DFT results

| Compound | Symmetry | System | Method | Remark | Result | experimental value |
|---|---|---|---|---|---|---|
| orthorhombic tellurium | Cmmm | - | PBE+D3(BJ) | - | electronic DOS in a window of about ±0.4 eV centered on the Fermi energy 0.556 states/eV per atom; energy per atom referenced to the P3221 structure 18.83 meV per atom | - |
| hexagonal MnPtGa | - | spins alternating (0001) planes | LDA | doubtful: it includes the strain energy of another functional's geometry | energy referenced to the solution from a ferromagnetic initial guess 12.83 meV per Mn atom | - |
| tetragonal Sr2TiSnO6 | I4/m | +1.2% biaxial strain in the (001) plane | MACE-MPA-0 (machine-learned potential) | - | average volume per atom 13.1 Å^3/atom | - |
| anti-CdI2-type argentous oxide | - | - | revPBE+D3(BJ) | - | K0 115 GPa | - |
| antiperovskite Mn3PdN | Pm-3m | spins alternating (111) planes | PBE | - | energy referenced to the solution from a ferromagnetic initial guess 14.08 meV per Mn atom | - |
| NiSi2 | Fm-3m | +3.6% uniaxial strain along [001] | PBE | - | average volume per atom 13.6 Å^3/atom | unstrained NiSi2 (Fm-3m): volume = 13.17 Å³/atom (diffraction) |
| cubic trinickel aluminide | Fm-3m | at 12 GPa | MACE-MPA-0 (machine-learned potential) | - | average volume per atom 10.7 Å^3/atom | - |
| rhombohedral LiCr8O13 | R-3 | - | PBE+U | - | lattice parameter a 7.817 Å; unit-cell parameter c 13.87 Å | - |
| monoclinic ordered As2S1.5Te1.5 | C2/m | - | r2SCAN+D3(BJ) | - | theoretical density 5.225 g/cm3; mean nearest-neighbour (NN) spacing 2.568 Å; lattice parameter a 19.89 Å; unit-cell edge length b 3.835 Å; unit-cell parameter c 6.510 Å; cell angle beta (conventional cell) 94.40 deg | - |
| VCoSi | Pnma | +1.5% biaxial strain in the (001) plane | PBEsol | - | strain energy 6.346 meV per atom; average of the two in-plane principal stresses (tension taken as positive) 5.657 GPa | - |
| hexagonal SrInBi | P63/mmc | - | revTPSS | - | electronic DOS in a window of about ±0.2 eV centered on the Fermi energy 0.501 states/eV per atom | - |
| orthorhombic PbSi3C4 | Amm2 | - | PET-MAD-S 1.6 (machine-learned potential) | without LO-TO splitting | highest optical phonon frequency at Γ 862 1/cm | - |
| orthorhombic HfSnS4 | Cmmm | +0.75% biaxial strain in the (001) plane | PBEsol | - | lattice parameter a 8.515 Å; unit-cell edge length b 8.654 Å; unit-cell parameter c 3.696 Å; theoretical density 5.188 g/cm3; mean nearest-neighbour (NN) spacing 2.498 Å; distance from sulfur to the closest atom in its first coordination shell 2.489 Å | - |
| monoclinic GeSi2 | Cm | - | GFN1-xTB (tight binding) | - | average volume per atom 22.8 Å^3/atom | - |
| rhombohedral BaCdC2O6 | R-3m | - | PBEsol+D3(BJ) | - | hole effective mass (harmonic mean over directions) 1.927 m0 | - |
| monoclinic Li6LaYSb4 | P2/m | - | SevenNet-0+D3(BJ) (machine-learned potential) | - | K0 50 GPa | - |
| orthorhombic AlBN2 | Pmm2 | - | vdW-DF | - | hole effective mass (harmonic mean over directions) 1.892 m0 | - |
| SnMgO2 | - | 2D slab, +3% uniaxial strain along a shortest lattice vector | PBE | - | strain energy 3.083 meV per atom; uniaxial membrane stress (negative in compression) 0.903 N/m | - |
| monoclinic HfTi2VO8 | Cm | - | PBEsol | - | net magnetization 0.08 μB/atom | - |
| orthorhombic NbWMo2S8 | Pmm2 | - | PBE+D3(BJ) | - | electronic DOS in a window of about ±0.4 eV centered on the Fermi energy 0.229 states/eV per atom | - |
| ordered GaSe0.5S0.5 | - | 2D slab | PBE+D3 | doubtful | electron affinity χ 3.61 eV | - |
| tetragonal GeHf5N8 | I-4 | - | HSE06@PBE | - | theoretical band-gap energy 2.97 eV | - |
| monoclinic ScLaSi2O7 | C2 | - | PBE | - | me* 2.02 m0 | - |
| rhombohedral CdHgSeTe | R3m | at 1 GPa | Stillinger-Weber (force field) | - | min. optical phonon freq. at Γ (imag. as negative) 52.25 1/cm | - |
| t-zirconium oxide | - | +3.6% biaxial strain in the (001) plane | optB88-vdW | - | average volume per atom 12.2 Å^3/atom | unstrained ZrO2 (P42/nmc): volume = 11.16 Å³/atom (diffraction) |
| rhombohedral BiSb3Se3Te3 | R3m | +1.6% uniaxial strain along [100], other dimensions held | PBE+D3 | - | strain energy 2.105 meV per atom; tension-positive uniaxial stress 1.271 GPa | - |
| monoclinic AlBAs2 | C2/m | - | r2SCAN+rVV10 | doubtful: it includes the strain energy of another functional's geometry | heat of formation 0.11 eV/atom | - |
| GeSiO4 | C2221 | +1.2% shear strain between [010] and [100] | mBJ | - | theoretical band-gap energy 6.50 eV | - |
| HfTiS4 | - | sheet, +3% biaxial strain in its plane | HSE06 | - | theoretical smallest valence-to-conduction band gap at the same k-point 1.539 eV | - |
| monoclinic InLu3O6 | Pm | - | SevenNet-0 (machine-learned potential) | - | G_Hill 49.13 GPa; Young's modulus (Voigt–Reuss–Hill average) 132.5 GPa; Voigt-Reuss-Hill Poisson ratio ν_VRH 0.348; polycrystalline P-wave velocity 4.935 km s⁻¹; aggregate shear-wave velocity VS 2.383 km s⁻¹; Debye characteristic temperature from elastic data 329.9 K | - |
| orthorhombic Ge2N2O | Cmc21 | - | PW91 | - | theoretical smallest valence-to-conduction band gap at the same k-point 2.989 eV | - |
| hexagonal Ru2Si | P63/mmc | at 16 GPa | rev-vdW-DF2 | - | theoretical band-gap energy 0.00 eV | - |